Computed values

compound; space group; system; method; remark; result; measured
HfNi2Si2; I4/mmm, tetragonal; -; r²SCAN; -; "elastic tensor component C33 298.8 GPa; elastic tensor component C44 103.7 GPa; VRH Poisson's ratio 0.305; polycrystalline longitudinal sound velocity 5.899 km s⁻¹; polycrystalline shear wave velocity 3.126 km s⁻¹; Debye temperature ΘD from the average sound velocity 438.9 K"; -
Y3Zn2Ga; P4/mmm, tetragonal; -; HSE; -; lowest ω_opt(Γ) (< 0 if imaginary) 84.46 cm⁻¹; -
TiHfNi; Fmmm, orthorhombic; lattice parameters set to TiTaNi values; r²SCAN; -; "average nearest-neighbor distance 2.538 Å; average of the 15 shortest interatomic distances from the Hf site 2.954 Å"; -
CaVZnF6; P312, trigonal; -; GGA-PBEsol; -; calculated band gap 0.5 eV; -
AlSb; P42/mnm, tetragonal; -; PET-OMat-S (machine-learned potential); -; lowest ω_opt(Γ) (< 0 if imaginary) 21.39 cm⁻¹; -
Ti3Sn; Pm-3n; -; SCAN+rVV10; -; formation energy from the elements -0.4 eV atom⁻¹; -
NbSe2Br2; C2/m, monoclinic; -; r2SCAN+D3(BJ); -; lowest ω_opt(Γ) (< 0 if imaginary) 59.28 cm⁻¹; -
K2NaAs; F-43m; -; mBEEF; -; effective mass of electrons 0.17 m_0; -
beta-cristobalite SiO2; I-42d; -0.8% biaxial strain in the (001) plane; MS2; -; mean atomic volume 15 Å3/atom; unstrained SiO2 (P3221): volume = 12.55 Å³/atom (diffraction)
ScWV4; F-43m, cubic; -; WC; doubtful: the average over energy may be far from the value at the Fermi level itself, and can even change the other way; DOS within ~0.2 eV of EF 1.877 states/eV per atom; -
CoB; Pnma; -0.8% biaxial strain in the (001) plane; GGA-PBEsol; -; calculated band gap 0.0 eV; unstrained CoB (Pnma): band gap = 0 eV (a metal, no gap)
NaYIn2I6; R3, rhombohedral; -; DFT-LDA; -; mean atomic volume 39 Å3/atom; -
AuRhO2; P63/mmc, hexagonal; -; SevenNet-l3i5 (machine-learned potential); -; incompressibility 163 GPa; -
PdIn; Pm-3m, cubic; +2.25% [111] uniaxial strain, lateral dimensions fixed; MACE-MPA-0 (machine-learned potential); without LO-TO splitting; highest-frequency Γ mode without LO–TO splitting 128 cm⁻¹; -
HgBe4Se2Te3; R3m, rhombohedral; -; mBEEF; -; calculated minimum direct band gap 0.553 eV; -
ordered Rb0.5Na0.5InBr2; P2/m, monoclinic; lattice parameters set to KNaIn2Br4 values; EV93; -; "⟨ε∞⟩ 3.623; long-wavelength refractive index n∞ averaged over polarisation directions 1.903"; -